Computed values

## AlBN2 [R3m], (11-20) surface, 8.5 Å thick
PBEsol results
mean nearest-neighbour (NN) spacing: 1.594 Å
film thickness (nucleus to nucleus): 7.421 Å
min. internuclear distance: 1.459 Å

## BNbO4 [I41/amd]
MACE-MPA-0+D3(BJ) (machine-learned potential) results
V/N: 9 Å³/atom
experiment: volume 8.81 Å³/atom (diffraction)

## Ga5Al3N3Sb4As [P3m1]
PBE+D2 results
remark: doubtful: it includes the strain energy of another functional's geometry
mixing enthalpy with respect to P3m1 Ga5Al3N3As5 and P3m1 Ga5Al3N3Sb5: 9.094 meV atom⁻¹

## MoWSeTe3 [Pm]
rev-vdW-DF2 results
a: 6.014 Å
b: 3.476 Å
lattice constant c: 13.96 Å
mass density: 8.443 g cm⁻³
mean nearest-neighbour (NN) spacing: 2.641 Å
conventional-cell β: 90.79 deg

## 3R-TaS2 [R3m], isolated sheet, number of layers: 4
LDA results
density of states within about 0.2 eV of the Fermi energy: 0.738 states/eV per atom

## C15 HfZn2 [Fd-3m], neutral B interstitial, 24-atom cell, Zn-rich
r2SCAN results
defect formation energy: 1.3 eV

## SnGe (tin germanide) [I-4m2]
rVV10 results
mixing energy relative to Ge and Sn in the Fd-3m structure: 25.67 meV atom⁻¹

## Si5C3Sn2 [Cm]
MACE-MPA-0 (machine-learned potential) results
Debye temperature from elastic constants: 314.0 K